Simulation summary

Crystal & Symmetry & Case & Functional & Remark & Result & experiment \\
\hline
LaYTa2O8 & C2 & - & PBE & - & directional harmonic mean hole mass ⟨1/mh*⟩⁻¹ 1.927 mₑ; polycrystalline shear modulus in the Voigt-Reuss-Hill approximation 57.53 GPa; aggregate Young's modulus Y (VRH) 150.8 GPa & - \\
NaYV2O6 & Pmn21 & - & PBE+U & - & formation energy per atom -2.8 eV atom⁻¹ & - \\
W2MoGeSi5 & Cm & +1% (100) biaxial strain & MACE-MPA-0 (machine-learned potential) & - & average volume per atom 14 Å3/atom & - \\
Ba2TiRuO6 & P4/mmm & - & SevenNet-l3i5 (machine-learned potential) & - & polycrystalline shear modulus in the Voigt-Reuss-Hill approximation 82.24 GPa; aggregate Young's modulus Y (VRH) 209.9 GPa; elastic stiffness coefficient c11 252.3 GPa; elastic stiffness coefficient c12 114.5 GPa; elastic stiffness coefficient c13 103.4 GPa; elastic stiffness coefficient c33 259.0 GPa & - \\
CaBaZr2O6 & P4mm & - & PBE0@PBE & - & calculated smallest valence-to-conduction band gap at the same k-point 6.001 eV & - \\
CdZnSSe & P3m1 & on the lattice of HgZnSSe & PBEsol & - & nearest-neighbor distance averaged over all atoms 2.449 Å; Cd-site bond length averaged over the 4 nearest neighbours 2.536 Å & - \\
ordered Mg0.4Zn0.6O & R3m & under uniaxial strain of -3% in the [0001] direction & vdW-DF-cx & - & average electron effective mass 0.22 mₑ & - \\
NiAuSi4 & P4/mmm & under an applied pressure of 1.5 GPa & PBEsol & - & calculated energy band gap 0.0 eV & - \\
InPbSi & P63/mmc & - & MACE-MPA-0 (machine-learned potential) & without LO-TO splitting & highest phonon wavenumber at q = 0 (without LO–TO splitting) 137 cm⁻¹ & - \\
ZrSSe & P3m1 & - & PBE+D3(BJ) & - & a-axis lattice constant 3.685 Å; length of lattice vector c 5.887 Å; density 4.850 g/cm3; nearest-neighbor distance averaged over all atoms 2.598 Å & - \\
WTeSO9 & P3m1 & - & PET-MAD-S 1.6 (machine-learned potential) & without LO-TO splitting & highest phonon wavenumber at q = 0 (without LO–TO splitting) 1055 cm⁻¹ & - \\
ordered In0.8Al0.2P & Imm2 & under an applied pressure of 6 GPa & PBEsol & - & calculated smallest valence-to-conduction band gap at the same k-point 1.265 eV & In0.8Al0.2P (P63mc): band gap = 1.8 eV (nanostructure, 300 K, broad cathodoluminescence peak assigned to the shell) \\
L12 Ag3Au & Pm-3m & - & PBEsol & - & average volume per atom 17 Å3/atom & - \\
CdWMoO6 & - & sheet & LDA & - & work function φ 4.9 eV & - \\
AuSn2Sb2 & Aea2 & +2% (001) biaxial strain, out-of-plane dimension fixed & PBE & doubtful & DOS within ~0.2 eV of EF 0.475 states/eV per atom & - \\
Ag3AuI4 & P3m1 & -1.5% (0001) biaxial strain, out-of-plane dimension fixed & PBE0@PBE & - & calculated energy band gap 2.5 eV & - \\
CoNiSi4 & I41/amd & - & PBEsol & - & average volume per atom 13 Å3/atom & - \\
Mn4InAlC2 & P-6m2 & - & PET-OMat-S (machine-learned potential) & - & average volume per atom 12 Å3/atom & - \\
Cd2As3I & C2/c & - & PBEsol & - & minimum distance from As to its nearest neighbors 2.426 Å; longest As–neighbour distance in the first coordination sphere 2.729 Å & - \\
zinc-blende GaN & F-43m & at 4.5 GPa & PBE & - & average volume per atom 11 Å3/atom & GaN (P63mc) at ambient pressure: volume = 11.52 Å³/atom (diffraction) \\
ordered Ta0.75Nb0.25C & Cmmm & - & PBEsol & - & formation energy per atom -0.7 eV atom⁻¹ & - \\
matlockite PbFCl & - & -1% (100) biaxial strain & HSE06@PBE & - & calculated energy band gap 4.5 eV & unstrained PbFCl (P4/nmm): band gap = 5.2 eV (single crystal, reflection spectroscopy) \\
rokühnite (H4FeO2Cl2) & - & - & PBE & - & maximum spin magnetic moment on a single atom 3.685 μ_B & - \\
KFe2Sb2 & I4/mmm & - & MACE-MPA-0 (machine-learned potential) & - & elastic stiffness coefficient c11 44.57 GPa; elastic stiffness coefficient c12 63.67 GPa; elastic stiffness coefficient c13 36.13 GPa; elastic stiffness coefficient c33 74.09 GPa; elastic stiffness coefficient c44 25.52 GPa & - \\